Computed values

TiVSi2 in R-3m
functional: PET-MAD-S 1.6 (machine-learned potential)
lowest optical phonon at the zone centre (negative if imaginary): 231.0 cm⁻¹

ordered In0.5Ga0.5As0.5Sb0.5 in Pmm2, no. 25, -1.5% (001) biaxial strain
functional: PBEsol
lowest optical phonon at the zone centre (negative if imaginary): 42.39 cm⁻¹

WZ indium(III) phosphide
functional: PBEsol
elastic constant C33: 132.1 GPa
elastic constant C44: 26.66 GPa
Poisson's ratio (Hill average): 0.295
Vickers hardness (empirical estimate): 4.858 GPa
longitudinal speed of sound in a polycrystal: 4.806 km/s
transverse speed of sound in a polycrystal: 2.592 km/s
lab value: InP (F-43m): microindentation hardness 4.1 GPa, transverse speed of sound 3.1 km/s; InP (zincblende, F-43m): Poisson's ratio 0.37 (single crystal, 300 K, stress and strain within (111) plane, derived from measured elastic constants, ultrasound velocity), longitudinal speed of sound 5.13 km/s (300 K)

ordered W0.5Mo0.5SSe in P3m1, no. 156, +0.5% (0001) biaxial strain
functional: HSE06@PBE
calculated band gap: 1.15 eV
lab value: W0.5Mo0.5SSe (alloy, P63/mmc): optical gap 1.74 eV (nanostructure, UV-Vis absorbance)

V3WS4Se4 in P-6m2
functional: PBE+D3(BJ)
density of states within about 0.4 eV of the Fermi level: 0.370 states/eV per atom
spin polarisation near the Fermi level: -13.87 %
largest spin moment on one atom: 0.777 μB

beta-MoGe2 in I4/mmm, +1% biaxial strain in the (001) plane, other dimensions held
functional: PBEsol
remark: without LO-TO splitting
highest zone-center phonon frequency: 264 cm-1

ordered Sn0.2Ge0.8Te in Cm, no. 8
functional: MACE-MPA-0 (machine-learned potential)
remark: without LO-TO splitting
highest zone-center phonon frequency: 166 cm-1

TaMoSe4, two-dimensional (2D) nanosheet, biaxial strain ε∥ = +2.4%
functional: PBEsol
density of states within about 0.2 eV of the Fermi level: 0.526 states/eV per atom
energy relative to the unstrained cell: 13.24 meV/atom
mean in-plane stress, positive in tension: 2.831 N/m

B2NP in P3m1, no. 156
functional: MACE-MPA-0 (machine-learned potential)
volume: 9.1 Å³/atom

AuBiBr4 in Cmmm, no. 65
functional: PBE+D3(BJ)
volume: 32.8 Å³/atom

Fe2CoMnB2 in Fmm2, no. 42
functional: LDA
volume: 8.3 Å³/atom

ordered CdS0.125Te0.875 in Pmmm, no. 47
functional: PBEsol
formation energy: -0.27 eV/atom

ZrSiGe2 in R3m, no. 160
functional: PET-OMat-S (machine-learned potential)
remark: without LO-TO splitting
highest zone-center phonon frequency: 323 cm-1

magnesium metasilicate (MgSiO3) in Cm, no. 8, at p = 10 GPa
functional: MACE-MPA-0 (machine-learned potential)
volume: 9.4 Å³/atom
lab value: MgSiO3 (Pbca) at ambient pressure: volume 10.39 Å³/atom (diffraction)

ordered GaP0.5Sb0.5 in P-4m2, no. 115, at the lattice parameters of In2PSb
functional: HSEsol
calculated band gap: 0.00 eV

W2MoSi6 in C222, no. 21, +3% (001) biaxial strain
functional: PBE
lowest optical phonon at the zone centre (negative if imaginary): 140.0 cm⁻¹